Calculated properties

Within SevenNet-0 (machine-learned potential), Cs3P2Br7Cl2 (#8) is found to have a cell volume per atom of 37.4 Å³ per atom. Within PBE+D3(BJ), ordered W0.5Mo0.5Te2 (#31) is found to have a cell volume per atom of 24.5 Å³ per atom. Measurements on AlAs (F-43m) find a volume of 22.67 Å³/atom (diffraction). Within r2SCAN+D3(BJ), zincblende AlAs is found to have a cell volume per atom of 22.6 Å³ per atom. Within MACE-MPA-0 (machine-learned potential), Li4SiGeO6 (#8) is found to have a cell volume per atom of 10.7 Å³ per atom. As measured, TiSi2 (Fddd) has a volume of 14.14 Å³/atom (diffraction). C54-TiSi2 was studied in DFT-PBEsol, where its cell volume per atom equals 13.8 Å³ per atom. ilmenite CdSnO3 (#148) was studied in DFT-PBEsol, where its cell volume per atom equals 13.1 Å³ per atom. Within DFT (r2SCAN), YSc2Al3N6 (P2/m) is found to have a cell volume per atom of 11.0 Å³ per atom. Within Stillinger-Weber (force field), Cd4ZnSeS4 (#8) is found to have a cell volume per atom of 24.3 Å³ per atom. Within WC, Hf4ZrTiN6 (C2/m) is found to have a cell volume per atom of 11.3 Å³ per atom. Measurements on PbF4 (I4/mmm) find a volume of 14.48 Å³/atom (diffraction). Within DFT (LDA), PbF4 (#139) is found to have a cell volume per atom of 13.8 Å³ per atom. Within DFT (r2SCAN), In4Al2B2SbAs7 (Amm2) is found to have a cell volume per atom of 23.6 Å³ per atom. In the lab, Sb2S3 (Pnma) shows a volume of 24.36 Å³/atom (diffraction). Sb2S3 (#12) was studied in PBE+D3(BJ), where its cell volume per atom equals 23.6 Å³ per atom. In experiments on Bi2Te3 (R-3m), the volume is 33.87 Å³/atom (diffraction). Within PET-OMat-S+D3(BJ) (machine-learned potential), Bi2Te3 (#166) is found to have a cell volume per atom of 33.8 Å³ per atom. Within SevenNet-0 (machine-learned potential), RuIr2NiAl4 (#166) is found to have a cell volume per atom of 13.5 Å³ per atom. Experiment gives PbCl2 (Pnma) a volume of 25.91 Å³/atom (diffraction). Within PET-MAD-S 1.6 (machine-learned potential), cotunnite (PbCl2) (#62) is found to have a cell volume per atom of 26.8 Å³ per atom. VS2 (#166) was studied in DFT (LDA), where its cell volume per atom equals 16.0 Å³ per atom. In the lab, ZrGeO4 (I41/a) shows a volume of 10.41 Å³/atom (diffraction). Within MACE-MPA-0 (machine-learned potential), ZrGeO4 (#14) is found to have a cell volume per atom of 10.5 Å³ per atom. W3MoTe8 (Pm) was studied in PBE+D3(BJ), where its cell volume per atom equals 24.7 Å³ per atom. In3GaTe4 (I-42m) was studied in PET-OMAD-S (machine-learned potential), where its cell volume per atom equals 29.6 Å³ per atom. Within PW91, BeCd2HgSe4 (#6) is found to have a cell volume per atom of 26.5 Å³ per atom. As measured, Na3BiO4 (P2/c) has a volume of 13.08 Å³/atom (diffraction). Na3BiO4 (#121) was studied in DFT (r2SCAN), where its cell volume per atom equals 16.8 Å³ per atom. Experimentally, VNi2 (Immm) has a volume of 11.57 Å³/atom (diffraction). Pt2Mo-type VNi2 (#71) was studied in DFT (LDA), where its cell volume per atom equals 10.7 Å³ per atom. Within PET-MAD-S 1.6 (machine-learned potential), AuCuSn8 (#21) is found to have a cell volume per atom of 24.8 Å³ per atom. TiRuGe2O8 (#44) was studied in DFT-PBEsol, where its cell volume per atom equals 10.1 Å³ per atom.